Simulation summary

1. orthorhombic Y3Ni2Si3 (Cmcm, orthorhombic): PBE maximum site-projected spin moment 0.000 μ_B
2. rhombohedral CrMoCN (R3m, rhombohedral): PBE (remark: doubtful) maximum site-projected spin moment 1.325 μ_B
3. cubic LiCaTiH6 (F-43m, cubic), in the LiSrTiH6 lattice: r2SCAN maximum site-projected spin moment 0.737 μ_B
4. HfZrCrN3 (I4mm): HSE06 (remark: doubtful: differences from other cells or methods may come from unequal k-meshes, smearings or other settings) maximum site-projected spin moment 2.912 μ_B
5. CsCrP2Se7 (C2), +1% uniaxial strain along [100], other dimensions held: PBE maximum site-projected spin moment 2.848 μ_B, total energy per atom referenced to zero strain 0.440 meV/atom, uniaxial tensile stress (negative in compression) 0.474 GPa
6. NaLiFe2F6 (Amm2), -1% uniaxial strain along [100]: PBEsol maximum site-projected spin moment 3.641 μ_B, total energy per atom referenced to zero strain 0.431 meV/atom, uniaxial tensile stress (negative in compression) -1.042 GPa
7. tetragonal Mn5B2As (I4/mcm, tetragonal): PBE maximum site-projected spin moment 1.960 μ_B
8. monoclinic Rb2Mn6O13 (C2/m, monoclinic): PBE+U maximum site-projected spin moment 3.420 μ_B
9. Na4CuPdF8 (P-1), +0.8% biaxial strain in the (100) plane: PBEsol maximum site-projected spin moment 0.696 μ_B, total energy per atom referenced to zero strain 0.332 meV/atom, half-trace of the in-plane stress tensor (compression negative) 0.488 GPa
10. rhombohedral AgCrSe2 (R3m, rhombohedral): r2SCAN maximum site-projected spin moment 3.116 μ_B [experiment: ordered moment = 2.58 μB (layered R3m, ordered Ag, for Cr, 1.5 K, neutron powder diffraction)]
11. tetragonal GdNi9Si2 (I4_1/amd, tetragonal): PBE+U maximum site-projected spin moment 6.890 μ_B
12. monoclinic LaMnSO6 (C2/c, monoclinic): r2SCAN maximum site-projected spin moment 3.720 μ_B
13. orthorhombic La2NiO4 (Fmmm, orthorhombic): WC maximum site-projected spin moment 1.213 μ_B [experiment: La2NiO4 (phase not stated): ordered moment = 1.68 μB (for Ni, neutron diffraction)]
14. orthorhombic FeAs2O6 (Pmna, orthorhombic): r2SCAN maximum site-projected spin moment 3.670 μ_B
15. olivine LiMnPO4: HSE06 (remark: not the ground state) maximum site-projected spin moment 4.601 μ_B [experiment: ordered moment = 4.29 μB (olivine, for Mn)]
16. hexagonal Cs3FeCo2F9 (P6_3/mmc, hexagonal): PBE+U maximum site-projected spin moment 3.810 μ_B
17. tetragonal Cu2CrSiO5 (P4/nmm, tetragonal): PBE+U maximum site-projected spin moment 2.900 μ_B
18. Rb4K2Fe2O5 (C2/m): PBE+U maximum site-projected spin moment 3.650 μ_B
19. magnetite (Fe3O4) (Fd-3m): PBEsol maximum site-projected spin moment 3.357 μ_B [experiment: ordered moment = 3.7 μB (powder, for Fe, 298 K, B (octahedral) site, room temperature uncertain)]
20. orthorhombic VWO4 (Cmmm, orthorhombic): PBEsol (remark: not the ground state; doubtful) maximum site-projected spin moment 1.312 μ_B
21. tetragonal La2FeAlO6 (I4/m, tetragonal), +3% isotropic strain within the (110) plane: LAK maximum site-projected spin moment 4.141 μ_B
22. tetragonal Gd2NiIn8 (P4/mmm, tetragonal): PBE+U maximum site-projected spin moment 6.940 μ_B
23. cubic FeCr2O4 (Fd-3m, cubic), +2% isotropic strain within the (001) plane: r²SCAN+rVV10 maximum site-projected spin moment 3.247 μ_B
24. szomolnokite (H2FeSO5), under +0.75% shear between [100] and [010]: r2SCAN (remark: not the ground state) maximum site-projected spin moment 3.678 μ_B, total energy per atom referenced to zero strain 0.074 meV/atom, σ_shear 0.198 GPa
25. hexagonal Mn2SbCl (P-6m2, hexagonal): PBE maximum site-projected spin moment 4.008 μ_B
26. TiFeCl6, isolated sheet: revPBE maximum site-projected spin moment 3.707 μ_B
27. Co3Sn2S2 (R-3m), +1% biaxial strain in the (0001) plane, other dimensions held: PBEsol maximum site-projected spin moment 0.352 μ_B [experiment: unstrained Co3Sn2S2 (rhombohedral shandite, R-3m): ordered moment = 0.3 μB (for Co, earlier transport measurements as cited)]
28. NiSnO2Cl2, isolated sheet, uniaxially strained by +0.75% along a shortest lattice vector: PBE maximum site-projected spin moment 1.549 μ_B, total energy per atom referenced to zero strain 0.425 meV/atom, 2D uniaxial stress σ (positive in tension) 0.763 N/m
29. hexagonal GdFe4B (P6/mmm, hexagonal): PBE+U maximum site-projected spin moment 7.060 μ_B
30. spinel FeCr2S4: PBEsol maximum site-projected spin moment 3.015 μ_B [experiment: ordered moment = 4.2 μB (for Fe, at 4.2 K, by neutron diffraction, on a powder)]
31. tetragonal Pb2TiTaO6 (P4/mmm, tetragonal): TPSS (remark: doubtful) maximum site-projected spin moment 0.441 μ_B
32. Ba3CaV2O9 (P63/mmc): r2SCAN maximum site-projected spin moment 0.000 μ_B